First-principles data

At the r2SCAN level, AlNbO4 (F-43m, cubic) shows a density of 2.16 g cm⁻³ and a cohesive energy Ec of 6.54 eV atom⁻¹.

According to HSE06, CsTaB2O6 (Pmn21) has a calculated direct band gap of 5.27 eV.

According to G0W0@r²SCAN, Mg2GeO4 (Fd-3m) has a calculated direct–fundamental quasiparticle gap difference (G₀W₀, electron–hole interaction neglected) of 0.00 eV.

At the r2SCAN level, CeNi2B2C (I4/mmm, tetragonal) shows a largest atomic magnetic moment of 0.49 μ_B, a μ0M of 0.09 T, a magnitude of the spin polarization at the Fermi level of 20 % and an energy of the lowest non-ferromagnetic order relative to the ferromagnetic state of 11 meV per magnetic atom.

At the PET-MAD level, Na2CdS2 (Pbcn, orthorhombic) (temperature: 800) shows an average linear CTE (300–800 K, MD with a universal MLIP) of 25.1 ×10⁻⁶ K⁻¹ and a difference between the highest and lowest axial thermal expansion coefficients over 300–800 K from molecular dynamics with a universal machine-learning potential of 82.4 ×10⁻⁶ K⁻¹.

According to r²SCAN+U, LiNiO2 (C2, monoclinic) has a density of 4.84 g cm⁻³ and a decomposition energy (negative if stable) of 7 meV/atom. Measurements on LiNiO2 (R-3m) find a density of 4.8 g/cm³.

At the r²SCAN+U level, MnGeF8 (C2/m, monoclinic) shows a largest atomic magnetic moment of 2.36 μ_B, a μ0M of 0.00 T and an energy of the lowest non-ferromagnetic order relative to the ferromagnetic state of -1 meV per magnetic atom.

At the PBEsol level, Sr2Ca (P-3m1, trigonal) shows a magnetic moment per atom of 0.00 μB/atom.

At the r2SCAN level, Fe3Zn (Fm-3m, cubic) shows a magnetic moment per atom of 1.98 μB/atom.

According to HSE06, LiHf2AsS3 (P21/m) has a calculated direct band gap of 0.73 eV.

At the HSE06 with spin-orbit coupling level, Ge4P3H7 (R3, rhombohedral) shows a ΔEg (smallest vertical gap minus band gap, HSE06 with SOC) of 0.24 eV and an Eg(HSE06) − Eg(HSE06+SOC) of 0.04 eV.

According to r2SCAN, Ni4Zn5Sb4 (P-43m, cubic) has a density of 8.09 g cm⁻³, a decomposition energy (negative if stable) of 132 meV/atom, a cohesive energy Ec of 2.88 eV atom⁻¹ and a N(EF) of 0.22 per eV per atom.

According to r²SCAN+U, Sr3Co2O5 (C2/m, monoclinic) has a density of 4.91 g cm⁻³.

According to PBE, YIrPtGa2 (P4/nmm, tetragonal) (no spin) has an atomic volume of 18.4 Å^3/atom.

At the PBE level, FeB-type MnB (Pnma) shows a calculated band-gap energy of 0.00 eV. In the lab, MnB (Pnma) shows a band gap of 0 eV (a metal, no gap).

According to r²SCAN+U, Li5Fe2O7 (C2/c) has a ΔEf of -1.82 eV atom⁻¹.

At the HSE06 level, KAsF6 (P-31c, trigonal) shows a calculated band-gap energy of 8.45 eV.

According to r2SCAN, CsNaBe2F6 (P21) has a density of 3.05 g cm⁻³, a decomposition energy (negative if stable) of 39 meV/atom and a cohesive energy Ec of 4.79 eV atom⁻¹.

According to PBEsol+U+V, CuNi(TeO3)2 (P2_1/c, monoclinic) (element: Cu) has a mean linear-response U of 9.45 eV, an average metal–ligand intersite Hubbard V from linear response of 0.86 eV and a d-projected weight at the valence-band maximum (VBM) within PBEsol+U+V of 3 %.

According to r²SCAN+rVV10, Cs4FeS2I2 (Cmmm, orthorhombic) has a largest atomic magnetic moment of 2.99 μ_B, a μ0M of 0.00 T and an energy of the lowest non-ferromagnetic order relative to the ferromagnetic state of -374 meV per magnetic atom.

According to r2SCAN, Sm2Zn5As6 (P3m1, trigonal) (remark: 4f levels left out) has a calculated band-gap energy of 0.00 eV.

According to PBEsol+DMFT at 600 K, beta-MnSe has a proportion of states on the magnetic ions at that gap's poorer edge of 0.0 %.

According to r²SCAN+rVV10, (NH4)2S4 (P2_12_12, orthorhombic) has a magnetic moment per atom of 0.00 μB/atom.

At the rev-vdW-DF2 level, PtTe (R-3m, rhombohedral) shows an atomic volume of 23.2 Å^3/atom. Measurements on it find a volume of 22.65 Å³/atom (diffraction).